{"compound": "Nb₂O₂F₃", "space_group": "C2/c", "method": "DFT (r2SCAN)", "Nb–O nearest-neighbor distance [angstrom]": 1.96, "Nb–F nearest-neighbor distance [angstrom]": 2.08}
{"compound": "Ti-Nb-Co-Pd compound Ti₅Nb₂Co₂Pd", "space_group": "P4/mbm", "method": "DFT (r2SCAN)", "Ti–Co nearest-neighbor distance [angstrom]": 2.35, "Ti–Pd nearest-neighbor distance [angstrom]": 2.68, "Nb–Co nearest-neighbor distance [angstrom]": 2.85}
{"compound": "Zr4NbRu5", "space_group": "P4/mmm", "method": "DFT (r2SCAN)", "bare plasma frequency ω_pl [eV]": 4.08, "RMS Fermi velocity [×10⁵ m/s]": 5.09, "ρλ [×10⁻¹⁶ Ω m²]": 16.9, "smallest intraband plasma frequency [eV]": 3.31, "maximum Drude plasma frequency [eV]": 4.42, "resistivity scaling figure of merit ρλ for the best axis [×10⁻¹⁶ Ω m²]": 14.2}
{"compound": "Sc2Ru3Si5", "space_group": "Ibam", "method": "DFT (r2SCAN)", "V/N [Å³/atom]": 15.3}
{"compound": "SrV₆O₁₁ (strontium vanadium oxide)", "space_group": "P2₁/m", "method": "r²SCAN+U", "300 K effective density of valence-band states N_V [cm^-3]": 1.3e+20, "ΔE to next VB (same spin) [eV]": 0.00, "E_VBM − E_VBM(opposite spin) [eV]": 0.16}
{"compound": "Ba-Au-In-Sn compound Ba₂Au₃InSn₄", "space_group": "P4̄m2", "method": "DFT (r2SCAN)", "400–700 nm absorption cross section per volume of a sphere in water in the small-particle limit [μm²/μm³]": 16, "700–1350 nm absorption cross section per volume of a sphere in water in the small-particle limit [μm²/μm³]": 6.9}
{"compound": "Y-Sn compound Y₂Sn₃", "space_group": "P4/m", "method": "DFT (r2SCAN)", "spectral width of the indefinite-permittivity range [eV]": 0.00, "mean imaginary part of the interband dielectric function from 800 to 2500 nm": 43}
{"compound": "CeCoCl6", "space_group": "P-1", "method": "hybrid DFT (HSE06)", "calculated VBM–CBM gap [eV]": 2.59}
{"compound": "U2PtSi2", "space_group": "C2/m", "method": "DFT (r2SCAN)", "mean Bader atomic volume of uranium [Å3]": 20.2, "mean Bader atomic volume of platinum [Å3]": 22.5, "mean Bader atomic volume of silicon [Å3]": 16.1}
{"compound": "Pt-Sn compound Pt₂Sn", "space_group": "I4/mmm", "method": "DFT (r2SCAN)", "400–700 nm absorption cross section per volume of a sphere in water in the small-particle limit [μm²/μm³]": 20, "700–1350 nm absorption cross section per volume of a sphere in water in the small-particle limit [μm²/μm³]": 6.4}
{"compound": "Mo-Pd-Au compound MoPdAu", "space_group": "I4mm", "method": "DFT (r2SCAN)", "Mo–Pd nearest-neighbor distance [angstrom]": 2.72, "shortest Au–Au bond length [angstrom]": 2.79}
{"compound": "LiTi₂O₄ (lithium titanium oxide)", "space_group": "C2/m", "observed": "LiTi2O4 (normal spinel, Fd-3m): Debye temperature 700 K (ceramic, 0 K, calorimetric, heat-pulse calorimetry)", "method": "r²SCAN+U", "B/G ratio": 2.22, "longitudinal elastic wave velocity (v_l) [km/s]": 8.13, "v_t [km/s]": 4.31, "Debye sound velocity v_D [km/s]": 4.82, "Debye temperature θ_D [K]": 650, "theoretical minimum κ_L [W/mK]": 1.9}
{"compound": "KPdCmO₃", "space_group": "C2/m", "method": "DFT (r2SCAN)", "conduction-band effective mass [m_0]": 0.55}
{"compound": "YScCr2Si2C", "space_group": "Cm", "method": "DFT (r2SCAN)", "stiffness matrix element C46 [GPa]": 11.7}
{"compound": "C7H17NO2Si", "space_group": "P21", "method": "r²SCAN+rVV10", "conduction-band effective mass [m_0]": 4.50}
{"compound": "Sc-Ni-In compound Sc₆NiIn₂", "space_group": "P6̄2m", "method": "DFT (r2SCAN)", "ε_2 at 3 eV excluding the intraband (Drude) term": 11, "ε_2 at 5 eV excluding the intraband (Drude) term": 6.1}